{"formula": "GeSi3", "sg": "P3m1", "case": "+2% biaxial strain in the (10-10) plane", "xc": "PET-OMat-S (machine-learned potential)", "remark": "without LO-TO splitting", "highest-frequency Γ mode without LO–TO splitting [cm^-1]": 472, "measured": "Si0.75Ge0.25 (diamond-type random alloy, Fd-3m): highest zone-centre phonon = 502 cm⁻¹ (film, 300 K, Raman scattering)"}
{"formula": "Mo₃VS₈", "sg": "#44", "case": "+4.5% shear deformation between [100] and [001]", "xc": "r2SCAN+D3(BJ)", "electronic DOS in a window of about ±0.4 eV centered on the Fermi energy [states/eV per atom]": 0.229, "strain-induced change in total energy [meV per atom]": 9.247, "σ_shear [GPa]": 3.726}